{"compound": "antiperovskite Ca3SbN", "method": "an independent-particle absorption spectrum (r2SCAN+rVV10, shifted to G0W0's gap)", "absorption onset (α = 1 μm⁻¹) [eV]": 1.47, "zero-frequency birefringence at the independent-particle level": 0.000, "variation of the optical absorption onset with polarisation [eV]": 0.00, "static refractive index in the independent-particle approximation": 2.75, "electronic contribution to the relative permittivity at the independent-particle level": 7.55, "calculated absorption onset relative to the band gap [eV]": 0.01}
{"compound": "CaRh6Sn4", "space_group": "P-6m2", "method": "r2SCAN+rVV10", "formation energy from the elements [eV per atom]": -0.5}
{"compound": "Sr2MnSbO6", "space_group": "I4/m", "method": "Boltzmann equation in r2SCAN+U", "remark": "without scattering by spins", "lattice thermal conductivity anisotropy κ_max/κ_min at 300 K (r2SCAN+U, BTE)": 1.18, "κ_lat along the lowest-conductivity axis (T = 300 K, BTE, r²SCAN+U) [W/(m K)]": 3.97, "directionally averaged κ_L at 300 K (BTE, r2SCAN+U) [W/(m K)]": 4.45, "κ_l,avg at T = 300 K and grain size d = 20 nm from r²SCAN+U [W/(m K)]": 2.44}
{"compound": "β-NiGa", "method": "revTPSS", "atomic volume [Å^3/atom]": 12, "lab value": "volume 12.02 Å³/atom (diffraction)"}
{"compound": "Cd4TeS3", "space_group": "I-42m", "system": "wavelength: 608, thickness: 2500, diameter: 30, bias: 5, gap: HSE06, bands: semilocal", "method": "AMSET (on r2SCAN's bands)", "electron mobility (μ_e) in the PD [cm²/Vs]": 353.7, "photodiode hole mobility μ_h [cm²/Vs]": 21.0}
{"compound": "Hg2BeTe3", "space_group": "Cmc21", "method": "r2SCAN", "static relative permittivity": 17}
{"compound": "Fe2P3O10", "space_group": "P21/m", "method": "r2SCAN+U", "K_0 [GPa]": 111}
{"compound": "Ag2ZrTe3", "space_group": "C2/m", "method": "Boltzmann equation in the hybrid HSE06", "proportion of lattice thermal conductivity due to interband phonon tunnelling at 300 K (Boltzmann transport, HSE06) [%]": 12.91, "lattice thermal conductivity anisotropy ratio κ_max/κ_min at 300 K (BTE, HSE06)": 1.75, "LTC in the most thermally resistive direction at 300 K from the phonon Boltzmann equation at the HSE06 level [W/(m K)]": 0.60, "average fractional linewidth Γ/ω at T = 300 K from the HSE06 phonon BTE [%]": 5.11, "HSE06 lattice thermal conductivity κ_lat at 300 K, averaged over x, y and z [W/(m K)]": 0.857}